DFT results

compound, symmetry, case, theory, remark, calculated Eg [eV], measured
vacancy-ordered double perovskite Rb2SnCl6, Fm-3m, -, HSE06@PBE, -, 3.8, "optical gap = 4.42 eV (powder, diffuse reflectance)"
AgBiNH, R3m, -, HSE06@PBE, -, 1.2, -
SnSiO4, Cc, +2.4% uniaxial strain along [010], HSE06@PBE, -, 4.9, -
cubic Fe3Zn, No. 225, at 5 GPa, WC, -, 0.0, -
monoclinic ordered Hf0.5Zr0.5Si0.5Ge0.5, No. 6, -, GGA-PBE, -, 0.0, -
orthorhombic TeMoO6, No. 63, -, HSE06@PBE, "doubtful: the step to a band edge, which was taken from another method's bands, may not hold here", 1.7, -
rhombohedral ordered Cd0.5Zn0.5CS3, No. 148, -, HSE06@PBE, -, 1.4, -
ScTaO4, P-4m2, at 4 GPa, SCAN, -, 2.9, -